Computed values

[AM05] cubic intermetallic NbRh7 in Fm-3m, cubic: volume per atom = 13.8 Å^3/atom
[GGA-PBEsol] rhombohedral Co in R-3m, rhombohedral: longitudinal wave speed c_L in a polycrystal = 6.490 km s⁻¹, transverse sound velocity v_t of the polycrystalline aggregate = 3.470 km s⁻¹, Debye temperature from elastic constants = 528.6 K [observed: Co (P63/mmc): transverse speed of sound = 3.04 km/s (polycrystal); Co (hcp, P63/mmc): longitudinal speed of sound = 5730 m/s (293 K); Co (phase not stated): Debye temperature = 445 K (low temperature limit)]
[DFT-LDA] rhombohedral rubidium praseodymium sulfide RbPrS2 in R-3m, rhombohedral: magnetization M = 0.50 μ_B/atom
[MACE-MPA-0 (machine-learned potential)] hexagonal intermetallic Hf2Zr2Al3 in P6/mmm, hexagonal, (0001) plane strained biaxially by +1%: volume per atom = 19.6 Å^3/atom
[GGA-PBEsol] rhombohedral intermetallic Mn2Co4AlSn in R-3m, rhombohedral: DOS near E_F (about ±0.2 eV) = 0.423 states/eV per atom, spin polarization near the Fermi level = 82.11 %, Voigt–Reuss–Hill shear modulus = 98.06 GPa, Young's modulus (Voigt–Reuss–Hill average) = 253.3 GPa, c11 = 364.8 GPa, c12 = 134.9 GPa
[r²SCAN] Ti4SnC2Se in P-6m2, at 20 GPa: calculated VBM–CBM gap = 0.00 eV
[SevenNet-0+D3(BJ) (machine-learned potential)] triclinic ScAl3P4S12Se4 in P1, triclinic: Voigt–Reuss–Hill shear modulus = 10.55 GPa, Young's modulus (Voigt–Reuss–Hill average) = 27.99 GPa, ν_H = 0.327, longitudinal wave speed c_L in a polycrystal = 3.735 km s⁻¹, transverse sound velocity v_t of the polycrystalline aggregate = 1.895 km s⁻¹, Debye temperature from elastic constants = 224.4 K
[PBEsol+U+SOC] monoclinic iron bismuth fluoride FeBi2F8 in C2/m, monoclinic: calculated VBM–CBM gap = 2.22 eV
[PET-OMAD-S (machine-learned potential)] monoclinic Ge6S3Se2Te in Cm, monoclinic: lowest Γ-point phonon frequency excluding acoustic modes (imaginary reported as negative) = 46.92 cm^-1
[rev-vdW-DF2] monoclinic NbCr2Se5S in Cm, monoclinic, uniaxial strain ε = +0.5% along [010]: volume per atom = 20.1 Å^3/atom
[r²SCAN] orthorhombic intermetallic HfZrNi2Au in Cmmm, orthorhombic, (001) plane strained biaxially by -1%: length of lattice vector a = 9.741 angstrom, lattice parameter b = 9.760 angstrom, lattice parameter c = 3.334 angstrom, ρ_calc = 12.24 g/cc, mean nearest-neighbour distance = 2.549 angstrom, shortest Hf–neighbor distance in the first coordination shell = 2.580 angstrom
[GGA-PBEsol] tetragonal SrCu2GeS4 in I-42m, tetragonal: volume per atom = 19.8 Å^3/atom [observed: SrCu2GeS4 (P32): volume = 20.81 Å³/atom (diffraction)]
[GGA-PBEsol] RbKSrCr2O8 in R3m, +3% biaxial strain in the (0001) plane: CBM effective mass = 2.79 m₀
[r²SCAN] tetragonal SbPS in P4/nmm, tetragonal, fixed SbPSe cell: calculated VBM–CBM gap = 0.00 eV
[DFT-LDA] tetragonal Ba2Ca2Sb2Se in I4/mmm, tetragonal: CBM effective mass = 0.20 m₀
[r2SCAN+rVV10] rhombohedral sodium tin phosphide Na4SnP2 in R-3m, rhombohedral (remark: doubtful: it includes the strain energy of another functional's geometry): E_f = -0.26 eV atom⁻¹
[r2SCAN+D4] triclinic C20H14N2O8 in P-1, triclinic, pressurized to 4 GPa: volume per atom = 8.1 Å^3/atom [observed: C20H14N2O8 (P-1) at ambient pressure: volume = 9.84 Å³/atom (296 K, diffraction)]
[HSE] Ba4Pd4Li3AuZn4 in R3m: DOS near E_F (about ±0.4 eV) = 0.425 states/eV per atom
[M08-HX] wurtzstannite Cu2ZnSnS4: calculated VBM–CBM gap = 4.28 eV
[GGA-PBEsol] Cs3Cl2Br in P-6m2, -0.8% uniaxial strain along [0001]: low-frequency dielectric constant = 5.8
[r²SCAN] monoclinic CdPb4Se3Te2 in Cm, monoclinic: E_f = -0.58 eV atom⁻¹
[SevenNet-l3i5 (machine-learned potential)] D03 Fe3Ga in Fm-3m, cubic: E_f = -0.17 eV atom⁻¹
[r²SCAN] rhombohedral Ca4As2HBr in R3m, rhombohedral, R3m-type order, 20% pairs of dissimilar atoms: volume per atom = 26.0 Å^3/atom
[MACE-MPA-0 (machine-learned potential)] orthorhombic intermetallic MnFePtNi5 in Amm2, orthorhombic: lowest Γ-point phonon frequency excluding acoustic modes (imaginary reported as negative) = 121.0 cm^-1